| formula | symmetry | system | method | remark | result | experiment |
|---|---|---|---|---|---|---|
| ScSbNi$_2$O$_6$ | R3 | -1% isotropic strain within the (11$\bar{2}$0) plane | SevenNet-l3i5 (machine-learned potential) | not the ground state | volume 11 Å³ per atom | - |
| WNi$_3$ | Pm$\bar{3}$m | - | r²SCAN | - | calculated band gap 0.0 eV | - |
| Ge2P2Te5 | P-3m1 | on the lattice of Ge2As2Te5 | DFT-LDA | without LO-TO splitting | top optical phonon 263 cm⁻¹ | - |
| BiTeF | P6$_3$mc | +1% isotropic strain within the (0001) plane | PET-MAD-S 1.6 (machine-learned potential) | - | energy relative to the unstrained cell 1.506 meV/atom; mean in-plane stress, positive in tension 0.851 GPa | - |
| Ca$_2$PI | R$\bar{3}$m | - | PET-OMAD-S (machine-learned potential) | - | elastic constant C44 19.05 GPa; Poisson's ratio (Hill average) 0.240; longitudinal speed of sound in a polycrystal 4.232 km/s; transverse speed of sound in a polycrystal 2.475 km/s; elastic Debye temperature 267.4 K | - |
| Zn$_6$Te$_5$O | Pm | - | HSE | - | volume 26 Å³ per atom | - |
| VTl2F4 | I4/mmm | +2.4% biaxial strain in the (001) plane | GGA-PBEsol | without LO-TO splitting | top optical phonon 403 cm⁻¹ | - |
| alpha-Ga$_2$O$_3$ | R$\bar{3}$c | -1.2% isotropic strain within the (10$\bar{1}$0) plane | r²SCAN | - | lowest optical phonon at the zone centre (negative if imaginary) 162.2 cm⁻¹; mean electronic relative permittivity 3.974; long-wavelength refractive index (mean over directions) 1.994 | Ga2O3 (R-3c): refractive index = 2.01 (film, 269 nm, at 633 nm, spectroscopic ellipsometry); unstrained Ga2O3 (α, corundum, R-3c): electronic permittivity = 3.69 |